Relaxed structures from a DFT study of F on P's site in InP (F-43m)

They can include metastable forms and reference structures, such as a clean host or a free molecule. Learned potentials proposed many of the starting structures, and made any amorphous part.

A periodic cell (FIn27P26, charge -1, atomic moments summing to 0.5 μB), relaxed in r2SCAN+rVV10 with forces of up to 0.20 eV/Å left:
54
Lattice="-8.8286 0 8.8286 0 8.8286 8.8286 -8.8286 8.8286 0" pbc="T T T"
In -8.595 11.226 2.707
In -8.854 5.89 2.973
P -4.419 4.428 4.402
P -7.386 7.379 4.414
P -10.283 10.222 4.399
In -2.841 2.984 5.781
In -5.898 5.918 5.861
In -8.877 8.774 5.944
P -13.102 10.268 7.218
P -7.361 4.392 7.354
P -10.321 7.286 7.437
P -4.416 7.35 7.365
P -7.37 10.285 7.358
P -10.287 13.254 7.361
In -5.664 2.995 8.597
In -5.894 8.832 8.834
In -8.822 11.776 8.831
In -11.747 14.742 8.841
In -11.766 2.986 8.862
In -8.851 5.802 8.907
In -14.749 5.979 8.861
In -11.801 8.814 8.867
In -8.779 0.309 9.079
F -15.37 9.975 9.368
P -7.358 7.333 10.304
P -10.293 10.294 10.303
P -4.418 10.284 10.316
P -13.239 13.209 10.305
P -7.373 13.257 10.315
P -10.296 16.209 10.332
P -10.223 4.288 10.422
P -13.35 7.478 10.382
In -11.789 5.914 11.735
In -14.986 9.149 11.721
In -8.83 8.816 11.775
In -11.765 11.747 11.799
In -5.892 11.777 11.766
In -14.786 14.631 11.791
In -11.832 17.606 11.821
P -10.304 7.35 13.246
P -7.359 10.296 13.243
P -16.292 13.11 13.164
P -13.256 10.31 13.263
P -10.323 13.244 13.269
P -13.319 16.114 13.269
In -11.769 8.839 14.718
In -14.735 11.81 14.709
In -8.852 11.753 14.714
In -17.627 14.727 14.715
In -14.754 17.64 14.747
In -11.811 14.7 14.758
P -10.317 10.318 16.208
P -13.297 13.262 16.246
P -16.274 16.289 16.281
